Calculated properties

* intermetallic Ta2MnRu (Fm-3m): PET-OMat-S (machine-learned potential) E_form -0.3 eV atom⁻¹
* intermetallic MnNi2Zn4 (R-3m): DFT-PBEsol average volume per atom 13 Å³ per atom
* intermetallic CrRh4 (I4/m): PET-OMat-S (machine-learned potential) lowest zone-center optical phonon frequency (negative if imaginary) 147.0 1/cm
* intermetallic TaPt3 (Pm-3m): r2SCAN+SOC DOS near E_F (about ±0.2 eV) 1.111 states/eV per atom, mean Fermi velocity ⟨v_F⟩ 2.506 10⁵ m/s
* magnesium cobalt phosphide MgCo2P2 (I4/mmm): DFT-PBEsol average volume per atom 12 Å³ per atom
* zinc platinum arsenide ZnPtAs (F-43m): N12 average volume per atom 17 Å³ per atom
* In5As4Sb (R3m), at 1.5 GPa: PET-OMAD-S (machine-learned potential) lowest zone-center optical phonon frequency (negative if imaginary) 26.49 1/cm
* CsLiSnBr4Cl2 (C2), (001) in-plane biaxial strain of -1%: PET-MAD-S 1.6 (machine-learned potential) strain energy 0.569 meV per atom, average in-plane stress (σ_xx + σ_yy)/2 (tensile > 0) -0.261 GPa
* barium zirconium platinum oxide Ba2ZrPtO6 (Fm-3m): DFT-PBEsol (remark: doubtful) hole effective mass (harmonic mean over directions) 1.842 m₀
* AlB2PAs2 (Imm2), +2% uniaxial deformation along [010]: evGW0@r2SCAN calculated E_gap 1.4 eV
* zinc tin fluoride ZnSnF6 (P312): r2SCAN+D3(BJ) lowest zone-center optical phonon frequency (negative if imaginary) 121.8 1/cm, average high-frequency dielectric constant 2.328, long-wavelength refractive index n_∞ averaged over polarisation directions 1.526, n_e − n_o 0.020
* Ca2NBr (R-3m): HSE06@PBE calculated E_gap 3.7 eV
* lanthanum platinum palladium phosphide La2PtPdP2 (P-6m2), (0001) in-plane biaxial strain of -2%: DFT-PBEsol average volume per atom 20 Å³ per atom
* NaLiCdO2 (C2/m), +0.75% biaxial strain in the (001) plane: DFT-HSE06 calculated E_g^dir 2.433 eV, strain energy 0.590 meV per atom, average in-plane stress (σ_xx + σ_yy)/2 (tensile > 0) 0.931 GPa
* ordered MgTe0.25Se0.75 (Pm-3m), (111) in-plane biaxial strain of +1%: PBEsol+D3(BJ)-ATM average volume per atom 21 Å³ per atom
* ordered Sc2S0.5Se0.5Te2 (Pm): r2SCAN+D3(BJ) lowest zone-center optical phonon frequency (negative if imaginary) 61.23 1/cm
* beryllium zinc selenide Be2ZnSe3 (Cc), (001) in-plane biaxial strain of +3.6%: DFT-r2SCAN longest Be–X distance (X = first-shell neighbor) 2.338 Å, out-of-plane strain ε_⊥ for the (001) orientation -1.588 %
* rubidium hafnium bromide Rb2HfBr6 (I4/m): GW (G0W0 from HSE06) calculated E_g^dir 5.843 eV
* copper scandium selenide CuScSe2 (P4/mmm): DFT-HSE06 DOS near E_F (about ±0.2 eV) 0.226 states/eV per atom, mean Fermi velocity ⟨v_F⟩ 5.180 10⁵ m/s
* barium strontium magnesium arsenide BaSrMgAs2 (Cmc21), at p = 2 GPa: DFT-r2SCAN static relative permittivity 15
* intermetallic CaLiBi (I4/mmm), same cell size and shape as CaMgBi: optB86b-vdW DOS near E_F (about ±0.2 eV) 0.307 states/eV per atom
* copper zinc silicide CuZn2Si (Pmm2), same cell size and shape as CuZn2Al: DFT-HSE06 calculated E_gap 0.0 eV
* intermetallic MgLaScCd (F-43m): DFT-PBEsol calculated E_gap 0.0 eV
* ordered Li2Sn0.5Si0.5S3 (Cm): DFT-HSE06 calculated E_g^dir 3.663 eV
* TaCo2Al (Fm-3m), -1.5% uniaxial strain along [110]: DFT-HSE06 DOS near E_F (about ±0.2 eV) 0.145 states/eV per atom, degree of spin polarisation around E_F 90.58 %, maximum atom-resolved spin moment 1.368 μB, strain energy 3.136 meV per atom, uniaxial stress (+ tensile, − compressive) -5.073 GPa [expt.: unstrained TaCo2Al (Fm-3m): ordered moment 0.75 μB (for Co)]
* Ga4SiO8 (C2/m), (001) in-plane biaxial strain of +1.5%: PET-OMAD-S (machine-learned potential) average volume per atom 11 Å³ per atom
* intermetallic TaGa (P21/m): optPBE-vdW average volume per atom 17 Å³ per atom
* Al3As2Sb (P3m1): SCAN hole effective mass (harmonic mean over directions) 0.247 m₀
* In2Al4P3As3 (P3m1), +2% biaxial strain in the (0001) plane, other dimensions held: DFT-HSE06 lowest zone-center optical phonon frequency (negative if imaginary) 40.26 1/cm
* SrMgPtGe2 (I-4m2): DFT-PBEsol lowest zone-center optical phonon frequency (negative if imaginary) 75.10 1/cm
* Al3AsSb2 (P-4m2), on the lattice of Ga3AsSb2: r2SCANh calculated E_gap 1.6 eV
* intermetallic Zr8Co3Ni (P422): DFT-HSE06 DOS near E_F (about ±0.4 eV) 0.741 states/eV per atom, largest normal-mode wavenumber at the simulation cell's Brillouin-zone center 230.7 1/cm, alloy formation enthalpy from the I4/mcm parent compounds Zr2Co and Zr2Ni 6.405 meV per atom